First-principles data

HSE06 predicts that a Ti3GaO(110) slab (space group Cmcm) (5.9 Å slab) has a calculated energy gap of 0.0 eV. When bulk Ti3GaO (Cmcm) is measured, the band gap is 0 eV (metallic, no gap). HSE03 predicts that the (110) surface of Hf3Zr6N (space group Cmc21) (8.3 Å film) has a calculated energy gap of 0.0 eV. HSE06 predicts that a Li2CaI4(110) slab (space group C2/m) (13.0 Å slab) has a calculated energy gap of 5.0 eV. HSE06 predicts that the (10-10) surface of TlNO2 (space group P3121) (11.1 Å film) has a calculated energy gap of 3.3 eV.